DFT results

Compound	Space group	Case	Theory	Remark	Result	experiment
W3MoCu2Co10	No. 123	-	v2-sregTM	-	density of states within about 0.4 eV of the Fermi level 0.792 states/eV per atom; spin polarisation near the Fermi level -12.95 %; largest spin moment on one atom 1.378 μB	-
OsTlI6	No. 166	-	HLE17	-	density of states within about 0.4 eV of the Fermi level 0.600 states/eV per atom; largest spin moment on one atom 1.012 μB	-
PdCo2PtGe2	No. 38	pressure: 3 GPa	HSE06	-	density of states within about 0.4 eV of the Fermi level 0.271 states/eV per atom; largest spin moment on one atom 1.774 μB	-
Mo15Co	Pm-3m	+1.5% uniaxial strain along [111]	LDA	-	density of states within about 0.4 eV of the Fermi level 0.830 states/eV per atom; spin polarisation near the Fermi level -3.34 %; largest spin moment on one atom 1.058 μB	-
Y3ScPt4Ag4	No. 8	+3.6% [100] uniaxial strain	HSE06	-	density of states within about 0.4 eV of the Fermi level 0.391 states/eV per atom; energy relative to the unstrained cell 5.841 meV/atom; uniaxial stress, positive in tension 2.823 GPa	-
NbVReMoB4	No. 38	-	vdW-DF-cx	-	density of states within about 0.4 eV of the Fermi level 0.438 states/eV per atom	-
Hf2TiNi4Ge4	Immm	-0.8% uniaxial strain along [010]	r2SCAN	-	density of states within about 0.4 eV of the Fermi level 0.403 states/eV per atom; energy relative to the unstrained cell 0.604 meV/atom; uniaxial stress, positive in tension -1.610 GPa	-
NbSn4S8Se2	No. 156	applied [11-20]–[0001] shear of +3%	LDA	-	density of states within about 0.4 eV of the Fermi level 0.177 states/eV per atom	-
iron dibromide	No. 12	-	optB86b-vdW	not the ground state	density of states within about 0.4 eV of the Fermi level 0.990 states/eV per atom; largest spin moment on one atom 3.425 μB	FeBr2 (P-3m1): ordered moment 3.9 μB (for Fe)
chromium(III) nitride	No. 139	-2% (110) biaxial strain	r2SCAN+SOC	-	density of states within about 0.4 eV of the Fermi level 0.170 states/eV per atom; largest spin moment on one atom 2.598 μB; largest orbital moment on one atom, in size 0.023 μB	unstrained CrN (orthorhombic antiferromagnetic, Pnma): ordered moment 2.36 μB (for Cr, neutron diffraction)
PbSn2HgSe4	No. 74	ordered Imma structure with 62% unlike-atom pairs	LDA	doubtful	density of states within about 0.4 eV of the Fermi level 0.284 states/eV per atom	-
Ti3TaAl2N2	P-3m1	-1.5% uniaxial strain along [11-20], other dimensions held	r2SCAN	-	density of states within about 0.4 eV of the Fermi level 0.359 states/eV per atom; energy relative to the unstrained cell 3.514 meV/atom; uniaxial stress, positive in tension -5.507 GPa	-
uranium diantimonide	No. 129	-	PBEsol	-	density of states within about 0.4 eV of the Fermi level 2.166 states/eV per atom; shear modulus (Hill average) 36.72 GPa; Young's modulus (Hill average) 96.23 GPa; elastic constant C11 125.7 GPa; elastic constant C12 98.94 GPa; elastic constant C13 44.65 GPa	-
NbW3S4Se4	No. 187	-3% (0001) biaxial strain	LDA	-	density of states within about 0.4 eV of the Fermi level 0.265 states/eV per atom	-
AlCrRh4Ga2	No. 123	pressure: 3 GPa	HSE06	-	density of states within about 0.4 eV of the Fermi level 0.334 states/eV per atom; largest spin moment on one atom 3.332 μB	-
HfW4Se10	No. 164	-	r2SCAN+rVV10	-	density of states within about 0.4 eV of the Fermi level 0.426 states/eV per atom	-
NbWRu2Ni4Si10	No. 5	pressure: 4.5 GPa	r2SCAN	-	density of states within about 0.4 eV of the Fermi level 0.240 states/eV per atom	-
Zr8NiPtGa2	No. 89	-	r2SCAN	-	density of states within about 0.4 eV of the Fermi level 1.137 states/eV per atom; shear modulus (Hill average) 22.40 GPa; Young's modulus (Hill average) 63.31 GPa; elastic constant C11 174.0 GPa; elastic constant C12 113.2 GPa; elastic constant C13 87.71 GPa	-
MoMnAs	No. 129	+3% [100] uniaxial strain, lateral dimensions fixed	EV93	-	density of states within about 0.4 eV of the Fermi level 0.658 states/eV per atom; largest spin moment on one atom 3.316 μB	-
LiZrNiIn	P4/nmm	-	HISS+SOC	-	density of states within about 0.4 eV of the Fermi level 0.322 states/eV per atom	-
HfTiPd2Ni2Al2	No. 31	(001)-plane biaxial strain: +2%, cell clamped out of plane	PBEsol	-	density of states within about 0.4 eV of the Fermi level 0.696 states/eV per atom; energy relative to the unstrained cell 11.90 meV/atom; mean in-plane stress, positive in tension 6.682 GPa	-
ordered ScSi0.25Ge0.75	No. 8	Cm ordering	r2SCAN	-	density of states within about 0.4 eV of the Fermi level 0.478 states/eV per atom	-
VTaS4	No. 2	-	PBEsol	doubtful: the average over energy may be far from the value at the Fermi level itself, and can even change the other way	density of states within about 0.4 eV of the Fermi level 0.612 states/eV per atom	-
ordered CoAl0.5In0.5	No. 164	-	PBEsol	-	density of states within about 0.4 eV of the Fermi level 0.612 states/eV per atom; spin polarisation near the Fermi level 5.96 %; largest spin moment on one atom 0.381 μB	-
CrRh2Pb	I4/mmm	+2% biaxial strain in the (001) plane	PBEsol+SOC	-	density of states within about 0.4 eV of the Fermi level 0.737 states/eV per atom; largest spin moment on one atom 3.060 μB; largest orbital moment on one atom, in size 0.007 μB	-
CdCr2Te4	Fd-3m	-	PBEsol	-	density of states within about 0.4 eV of the Fermi level 0.200 states/eV per atom; spin polarisation near the Fermi level 54.55 %; largest spin moment on one atom 2.996 μB	-
Hf3C2Sb	No. 194	+1.5% (0001) biaxial strain	AM05	-	density of states within about 0.4 eV of the Fermi level 0.355 states/eV per atom	-
MnFe11Co4Pd2Ni2	No. 107	-	BEEF-vdW	-	density of states within about 0.4 eV of the Fermi level 0.944 states/eV per atom; spin polarisation near the Fermi level -35.27 %; largest spin moment on one atom 2.891 μB	-
WTiSi2C4	No. 156	ordered P3m1 structure with 10% unlike-atom pairs	MS-B86bl	-	density of states within about 0.4 eV of the Fermi level 0.293 states/eV per atom	-
La4CuO7	C2/m	+1.6% uniaxial strain along [100]	MGGAC	-	density of states within about 0.4 eV of the Fermi level 0.064 states/eV per atom	-
Sr9Cd4Bi9	Pbam	-	optB88-vdW	-	density of states within about 0.4 eV of the Fermi level 0.297 states/eV per atom	-
Sc3Co2Ga	No. 123	FM	PBEsol	-	density of states within about 0.4 eV of the Fermi level 0.562 states/eV per atom; spin polarisation near the Fermi level 11.57 %; largest spin moment on one atom 0.499 μB	-